DFT results

Q: What does SevenNet-0 (machine-learned potential) give for AgCs₂F₆Rh (Fm3̄m)?
A: The lowest Γ-point phonon frequency excluding acoustic modes (imaginary reported as negative) is 61.94 cm^-1.

Task: estimate the r²SCAN result for In₂Pd (I4/mcm) (-1.6% biaxial strain parallel to (100)).
Answer: density of states within about 0.2 eV of the Fermi energy 0.364 states/eV per atom, strain-induced change in total energy 3.842 meV per atom and average in-plane normal stress (+ tensile, − compressive) -1.645 GPa

Task: estimate the SOGGA result for SbSc₂Se (R3̄m).
Answer: density of states within about 0.2 eV of the Fermi energy 0.471 states/eV per atom, mean magnitude of the group velocity on the Fermi surface 4.949 10⁵ m/s, polarization-averaged intraband plasma energy 4.107 eV, ħω_p,ab 4.340 eV, intraband plasma frequency ω_p (E ∥ c) 3.598 eV and bulk resistivity × MFP, directional mean 16.43 10⁻¹⁶ Ω m²

Q: What does r²SCAN give for wurtzite ZnS (P63mc) (+2.25% shear strain between [0001] and [1-100])?
A: The mean nearest-neighbor separation is 2.331 angstrom, the minimum first-shell coordination distance d_min of S is 2.330 angstrom and the first-shell S bond distance (max.) is 2.338 angstrom.

Task: estimate the HSE result for hcp cobalt metal (remark: doubtful: it relaxed to a cell whose proportions differ from the given one's by over 8%).
Answer: density of states within about 0.2 eV of the Fermi energy 0.679 states/eV per atom, spin polarisation near the Fermi level -67.98 % and maximum atom-resolved spin moment 2.234 Bohr magnetons
In the lab, it shows an ordered moment of 1.71 μB (powder, for Co).

Task: estimate the r²SCAN result for delta-tungsten monocarbide (-1.5% biaxial strain parallel to (112̄0)).
Answer: a 2.886 angstrom, lattice parameter c 2.793 angstrom, density ρ 15.95 g/cm^3, mean nearest-neighbor separation 2.173 angstrom, minimum first-shell coordination distance d_min of C 2.173 angstrom and first-shell C bond distance (max.) 2.187 angstrom
When unstrained WC (P-6m2) is measured, a = 2.903, c = 2.837 Å and the density is 15.7 g/cm³ (pore-free).

Q: What does r2SCAN+rVV10 give for AlZr₂ (P6̄2m)?
A: The calculated band gap is 0.00 eV.
When AlZr2 (phase not stated) is measured, the band gap is 0 eV (metallic, no gap).

Task: estimate the r2SCAN+D3(BJ)-ATM result for CaO₄Sn₃ (P6̄2c).
Answer: electron band mass 0.58 mₑ

Task: estimate the DD-r2SCANH result for Cl₂GeHgO₂Sn (Cm).
Answer: calculated minimum direct energy gap 3.832 eV

Task: estimate the GGA-PBEsol result for Pb2Ti3O8 (C2/m).
Answer: speed of sound (shear waves, polycrystal) 2.499 km/s and Debye temperature from elastic constants 349.5 K

Task: estimate the LDA result for full-Heusler AlHfRh₂.
Answer: mean atomic volume 14.8 A^3/atom

Q: What does GGA-PBEsol give for BCTa₂ (P3̄m1)?
A: The mean atomic volume is 12.1 A^3/atom.

Task: estimate the LDA result for Br₃InKTl (Imm2).
Answer: mean atomic volume 33.0 A^3/atom

Task: estimate the GGA-PBEsol result for MgSc₂Zr (P4mm).
Answer: bulk elastic modulus 60 GPa

Q: What does GGA-PBEsol give for B₂CaHfO₆ (R3̄c) (-3.6% biaxial strain parallel to (0001))?
A: The strain-induced change in total energy is 23.48 meV per atom and the average in-plane normal stress (+ tensile, − compressive) is -9.434 GPa.

Task: estimate the HSE result for GaIn₃Sb₄ (Pm).
Answer: calculated minimum direct energy gap 0.188 eV

Q: What does GGA-PBEsol give for GeSi2 (P-3m1) (-3% biaxial strain in the (0001) plane) (remark: without LO-TO splitting)?
A: The highest optical phonon frequency at Γ is 517 cm^-1.

Q: What does rMS-RPBEl give for Mn₃N (P6₃22) (remark: not the ground state)?
A: The calculated band gap is 0.00 eV.

Task: estimate the PBEsol+DMFT result for FeNbO4 (Pnc2) (remark: not the ground state).
Answer: largest persistent d-electron local moment in the paramagnet 4.695 Bohr magnetons and maximum instantaneous local moment of a d shell 4.725 Bohr magnetons

Task: estimate the GGA-PBEsol result for Sr4Ir4CdInSi2 (I4mm).
Answer: mean atomic volume 23.7 A^3/atom

Task: estimate the EAM (force field) result for AlCu (Pm3̄m) (+2.4% biaxial strain in (001), no Poisson relaxation).
Answer: lowest Γ-point phonon frequency excluding acoustic modes (imaginary reported as negative) 285.2 cm^-1

Task: estimate the GGA-PBEsol result for scandium digermanide (Cmcm) (remark: without LO-TO splitting).
Answer: highest optical phonon frequency at Γ 278 cm^-1

Task: estimate the LAK result for BaRaZrSnO6 (F-43m).
Answer: mean atomic volume 15.0 A^3/atom

Q: What does r²SCAN give for VAl2 (Cmmm) (on the lattice of TiAl2)?
A: The density of states within about 0.2 eV of the Fermi energy is 0.705 states/eV per atom, the polarization-averaged intraband plasma energy is 3.593 eV and the bulk resistivity × MFP, directional mean is 12.72 10⁻¹⁶ Ω m².

Task: estimate the MACE-MPA-0 (machine-learned potential) result for Co₅Ir (C2/m) (remark: without LO-TO splitting).
Answer: highest optical phonon frequency at Γ 238 cm^-1

Q: What does HSE give for Br₄LiNaSr (Cm) (at 4 gigapascals) (remark: without LO-TO splitting)?
A: The highest optical phonon frequency at Γ is 275 cm^-1.

Task: estimate the r²SCAN result for C₂PSV₄ (P6̄m2).
Answer: calculated band gap 0.00 eV

Task: estimate the MACE-MPA-0 (machine-learned potential) result for PtCoSi (P4/nmm).
Answer: mean atomic volume 12.9 A^3/atom

Task: estimate the PET-OMat-S (machine-learned potential) result for Rh₄V (I4/m).
Answer: formation energy per atom -0.24 eV per atom

Task: estimate the r²SCAN result for Ir₅Pt (Cmmm).
Answer: lowest Γ-point phonon frequency excluding acoustic modes (imaginary reported as negative) 110.8 cm^-1

Task: estimate the r²SCAN result for GaTaZr (Imma).
Answer: density ρ 10.08 g/cm^3, mean nearest-neighbor separation 2.822 angstrom, a 5.283 angstrom, lattice parameter b 5.446 angstrom, lattice parameter c 7.829 angstrom and mean distance between the gallium site and the 6 closest atoms 2.725 angstrom

Task: estimate the r2SCAN+SOC result for Ga2AlBAs4 (R3m) (remark: doubtful: the gap is so narrow that the bands may be inverted).
Answer: electron band mass 0.10 mₑ